First-principles data

1. HgTl₂PbBr₄ (space group C2/m, no. 12), -1% biaxial strain in the (100) plane: r2SCAN cell volume per atom 34.4 A^3/atom
2. RuAsSe (space group P2₁, no. 4), +2% biaxial strain in the (001) plane: PET-OMAD-S (machine-learned potential) cell volume per atom 17.9 A^3/atom
3. Cu₆SnWSe₈ (space group F4̄3m, no. 216): PBEsol cell volume per atom 22.0 A^3/atom
4. Nb₂P (space group Pnma, no. 62): PBEsol cell volume per atom 15.5 A^3/atom [experimental value: Nb2P (Pmma): volume 15.89 Å³/atom (diffraction)]
5. L21 NbCo₂Al, at 2 GPa: PBEsol cell volume per atom 12.7 A^3/atom
6. Hf₂NbSe₃Te₃ (space group P3m1, no. 156), -1% biaxial strain in the (0001) plane: r²SCAN+rVV10 cell volume per atom 26.3 A^3/atom
7. hexagonal uranium disilicide, +3% biaxial strain in the (10-10) plane: PBEsol cell volume per atom 17.9 A^3/atom [experimental value: unstrained USi2 (P6/mmm): volume 20.08 Å³/atom (diffraction)]
8. BaPbUCoO6 (space group I-4m2): PBEsol+U (remark: doubtful) cell volume per atom 14.1 A^3/atom
9. Mn3Ge (space group Pm-3m), spins parallel: LDA cell volume per atom 11.3 A^3/atom
10. Ba₂InP₂ (space group Cmc2₁, no. 36), +0.5% biaxial strain in the (001) plane: SevenNet-0 (machine-learned potential) (remark: doubtful: it relaxed to a cell whose proportions differ from the given one's by over 8%) cell volume per atom 32.3 A^3/atom
11. CuAgGa₂Se₄ (space group C2, no. 5): PBEsol cell volume per atom 22.9 A^3/atom
12. MnRuZnGa (space group F4̄3m, no. 216), spins parallel: BEEF-vdW cell volume per atom 14.0 A^3/atom
13. dicobalt boride (Co₂B) (space group I4/mcm, no. 140), at 5 GPa: PBEsol cell volume per atom 8.2 A^3/atom [experimental value: Co2B (I4/mcm) at ambient pressure: volume 8.85 Å³/atom (diffraction)]
14. Mn4PdFe (space group Amm2): MACE-MPA-0 (machine-learned potential) cell volume per atom 12.2 A^3/atom
15. MoCu₃ (space group Pmmn, no. 59): r2SCAN cell volume per atom 12.6 A^3/atom
16. Ag₇Ni₂Sn₃ (space group P3m1, no. 156): PBEsol cell volume per atom 17.7 A^3/atom
17. ZrFeBC (space group P4/nmm, no. 129): PBEsol (remark: not the ground state) cell volume per atom 10.5 A^3/atom
18. Au₆Mn₅ (space group Immm, no. 71): PBEsol cell volume per atom 16.0 A^3/atom
19. Sc2Se2Te (space group Immm): LDA cell volume per atom 25.1 A^3/atom
20. CaLaPd₂As₂ (space group P3̄m1, no. 164): r2SCAN cell volume per atom 21.9 A^3/atom
21. MnIr₃O₈ (space group R3̄m, no. 166): rev-vdW-DF2 cell volume per atom 11.7 A^3/atom
22. Ba6Au3Sb2As (space group C2/m), Immm order: HSE06 cell volume per atom 34.2 A^3/atom
23. CsLaCdTe₃ (space group Cmcm, no. 63), +1.5% uniaxial strain along [100]: PBEsol cell volume per atom 38.9 A^3/atom [experimental value: unstrained CsLaCdTe3 (Cmcm): volume 39.28 Å³/atom (293 K, diffraction)]
24. Ni₂AgCu₆Sn₃ (space group Imm2, no. 44), at 10 GPa: SevenNet-0 (machine-learned potential) cell volume per atom 13.6 A^3/atom